Calculated properties

Formula, Symmetry, System, Theory, Volume [Å³/atom], measured
manganese gallium sulfide Mn2Ga2S5, "P-3m1, #164", ferromagnetic configuration, r2SCAN+rVV10, 19.9, -
ordered CaHf0.5Ti0.5O3, "P4/mbm, #127", -, optB88-vdW, 12.2, -
SC16 GaAs, "Pa-3, #205", -, PET-OMat-S (machine-learned potential), 21.9, GaAs (F-43m): volume 22.59 Å³/atom (diffraction)
beryllium cadmium telluride Be4CdTe5, "I-4m2, #119", -, r2SCAN, 24.9, -
vanadium gold aluminum carbide V4AuAlC2, "P-6m2, #187", -, MACE-MPA-0 (machine-learned potential), 12.4, -
ordered GaTe0.5Se0.5, "P-6m2, #187", -, rev-vdW-DF2, 27.9, -
hafnium zirconium selenide Hf5ZrSe3, "R3, #146", -, LDA, 20.1, -
ZnPb3S3Se, R3m, -, SevenNet-l3i5 (machine-learned potential), 25.9, -